Formula & Space group & System & measured & Method & Remark & Result \\
\hline
gamma-ZrH & - & - & a = 3.243, c = 4.948 Å (diffraction) & r2SCAN & - & unit-cell parameter a 3.253 Å; cell length c 4.960 Å; calculated density 5.837 g/cc; mean NN distance 2.045 Å; shortest interatomic distance 2.045 Å \\
Li2PbGeCl6 & R3 & Ga substituting for Ge, 1 in 4 & - & r2SCAN & - & unit-cell parameter a 6.860 Å; cell length c 18.21 Å; doped-site bond distance d_avg, averaged over the 3 nearest neighbours 2.365 Å; change in average atomic volume -0.403 % \\
Ta2CrMn3 & R-3m & Zn substituting for Mn, 8.33% Zn & - & r2SCAN & doubtful & unit-cell parameter a 4.973 Å; cell length c 11.70 Å; doped-site bond distance d_avg, averaged over the 6 nearest neighbours 2.504 Å; change in average atomic volume 0.509 % \\
BaPdP & P213, cubic & sulfur on the phosphorus site (SP), substituted fraction x = 1/16 & - & r2SCAN & - & unit-cell parameter a 6.604 Å; doped-site bond distance d_avg, averaged over the 3 nearest neighbours 2.489 Å; change in average atomic volume 0.164 % \\
MgRu2Ge2 & I4/mmm, tetragonal & manganese on the magnesium site (MnMg), substituted fraction x = 1/5 & - & r2SCAN & - & unit-cell parameter a 4.209 Å; cell length c 9.530 Å; doped-site bond distance d_avg, averaged over the 18 nearest neighbours 3.232 Å; change in average atomic volume -0.367 % \\
Zr5N2 & P-1 & - & - & r2SCAN & - & unit-cell parameter a 5.532 Å; unit-cell parameter b 6.240 Å; cell length c 7.759 Å \\
ZnWO4 & P2/c, monoclinic & iron on the zinc site (FeZn), substituted fraction x = 1/4 & - & HSE06 & - & unit-cell parameter a 4.704 Å; unit-cell parameter b 5.744 Å; cell length c 4.921 Å; doped-site bond distance d_avg, averaged over the 6 nearest neighbours 2.126 Å; change in average atomic volume 0.319 % \\
VTiCN & R3m, rhombohedral & phosphorus on the nitrogen site (P_N) (next to 6 Ti), substituted fraction x = 1/8 & - & r2SCAN & - & unit-cell parameter a 3.003 Å; cell length c 29.43 Å; doped-site bond distance d_avg, averaged over the 6 nearest neighbours 2.296 Å; change in average atomic volume 3.795 % \\
MnFe3Co3 & Fmm2 & Cr substituting for Mn, 25% Cr & - & PBEsol & doubtful & unit-cell parameter a 2.772 Å; unit-cell parameter b 3.969 Å; cell length c 27.68 Å; doped-site bond distance d_avg, averaged over the 8 nearest neighbours 2.428 Å; change in average atomic volume 0.398 % \\
MgTl2CoF6 & Fm-3m, cubic & mercury on the thallium site (HgTl), substituted fraction x = 1/6 & - & PBEsol & - & unit-cell parameter a 8.165 Å; doped-site bond distance d_avg, averaged over the 12 nearest neighbours 2.923 Å; change in average atomic volume -0.445 % \\
Ca3Cu2Zn2Sb4 & P-3m1, trigonal & - & - & r2SCAN & - & unit-cell parameter a 4.442 Å; cell length c 15.64 Å \\
KNaHgTe2 & I-4m2, tetragonal & strontium on the potassium site (SrK), substituted fraction x = 1/9 & - & r2SCAN & - & unit-cell parameter a 4.678 Å; cell length c 15.27 Å; doped-site bond distance d_avg, averaged over the 8 nearest neighbours 3.744 Å; change in average atomic volume -0.811 % \\